DFT results

As measured, KCoF3 (Pm-3m) has a = 4.071 Å (cubic perovskite, X-ray diffraction). When perovskite KCoF3 in Pm-3m is calculated with PBE0, the length of lattice vector a is 4.083 angstrom. We ran r²SCAN0 on Pb3Bi(PO4)3 in Cc and found that its formation energy per atom is -2.09 eV atom⁻¹. In experiments on PbTiO3 (P4mm), the volume is 12.68 Å³/atom (298 K, diffraction). We ran RPBE on tetragonal lead(II) titanate (remark: it relaxed far from the starting structure) and found that its V/N is 15.0 Å^3/atom. We ran PBE+D3 on Ba2CuTeO6 in C2/m, monoclinic and found that its formation energy per atom is -1.84 eV atom⁻¹. When scheelite lithium yttrium tetrafluoride is calculated with HSEsol, the frequency of the highest optical mode at Γ with LO–TO splitting is 589 1/cm. Measurements on LiCl (Fm-3m) find an electronic permittivity of 2.78. When B1 lithium chloride is calculated with DFT-HSE06, the high-frequency relative permittivity is 2.83. When CaZn2N2 in P-3m1, trigonal is calculated with r²SCAN0, the V/N is 12.1 Å^3/atom. We ran DFT-r2SCAN on Ba2GdInSe5 in Cmc2_1, orthorhombic and found that its formation energy per atom is -1.92 eV atom⁻¹. In experiments on MoF5 (C2/m), the volume is 14.65 Å³/atom (diffraction). When MoF5 (molybdenum(V) fluoride) in C2/m, monoclinic is calculated with optB86b-vdW, the V/N is 14.3 Å^3/atom. Measurements on MgMoO4 (C2/m) find an optical gap of 4.97 eV (the energy at which the edge's Urbach tails converge, from 100 to 500 K, by optical absorption, on a single crystal). When β-magnesium molybdate is calculated with DFT-r2SCAN, the calculated band gap is 4.08 eV. In the lab, BiTeCl (P63mc) shows a formation enthalpy of -165 kJ/mol (give or take 0.023, at 298 K, from vapour pressures). We ran DFT-r2SCAN on BiTeCl (bismuth tellurium chloride) in P6_3mc, hexagonal and found that its formation energy per atom is -0.70 eV atom⁻¹. Experiment gives CsI (Pm-3m) a = 4.567 Å (CsCl type, powder, 300 K, X-ray diffraction). When CsCl-type caesium iodide is calculated with DFT-PBE, the length of lattice vector a is 4.666 angstrom. We ran PBEsol, harmonic, on the crystal relaxed again in that on K3GdF6 in P21/c (remark: without LO-TO splitting) and found that its maximum zone-center phonon frequency (no LO-TO splitting) is 453 1/cm. Experimentally, K4Ge(P2S6)2 (monoclinic) has a band gap of 3.0 eV (single crystal). When K4Ge(P2S6)2 in C2/c, monoclinic is calculated with optB86b-vdW, the calculated band gap is 1.93 eV. Experiment gives CsF (Fm-3m) a band gap of 9.9 eV (rocksalt). We ran r²SCAN with independent particles and G0W0's gap, where absorption reaches 1 per μm on rock-salt caesium fluoride (on the r2SCAN structure) (remark: by direct transitions alone, 0.68 eV above the indirect gap) and found that its calculated Eg,opt is 9.73 eV. Experimentally, MoI2 (Cmce) has a volume of 34.64 Å³/atom (diffraction). When MoI2 (molybdenum(II) iodide) in Cmce, orthorhombic is calculated with vdW-DF2, the V/N is 39.2 Å^3/atom. We ran DFT-HSE06 on CsOH (caesium hydroxide) in Cmc2_1, orthorhombic and found that its length of lattice vector a is 4.406 angstrom, its unit-cell parameter b is 11.723 angstrom and its unit-cell edge length c is 4.496 angstrom. In experiments on MnCl2 (R-3m), the formation enthalpy is -481.4 kJ/mol, or -1.663 eV/atom (298 K, quoted from the National Bureau of Standards tables). We ran rVV10 on scacchite (manganous chloride) and found that its formation energy per atom is -1.23 eV atom⁻¹. In experiments on K3Cu3Th2S7 (Cmcm), the optical gap is 2.49 eV (at an unstated temperature, by optical spectroscopy). We ran B3LYP on K3Cu3Th2S7 in Cmcm (on the r2SCAN structure) and found that its calculated Eg^dir is 2.79 eV. When Cd4As2Br3 in Pa-3 is calculated with DFT-PBEsol, the formation energy per atom is -0.46 eV atom⁻¹. As measured, TlBiS2 (R-3m) has a = 4.104, c = 21.872 Å (295 K, diffraction). When TlBiS2 (thallium bismuth disulfide) in R-3m, rhombohedral is calculated with DFT-HSE06, the length of lattice vector a is 4.119 angstrom and the unit-cell edge length c is 22.323 angstrom. We ran PBE0 on Mn2Mo3O8 in P6_3mc, hexagonal and found that its calculated Eg^dir is 3.44 eV. Experiment gives Tl2TeBr6 (P4/mnc) an optical gap of 2.06 eV (optical). We ran G₀W₀@r²SCAN, plus r²SCAN's shift by spin-orbit coupling on Tl2TeBr6 in P4/mnc, tetragonal (on the r2SCAN+rVV10 structure) and found that its calculated Eg^dir is 3.26 eV. We ran DFT-r2SCAN on YNiSb in F-43m and found that its calculated band gap is 0.40 eV.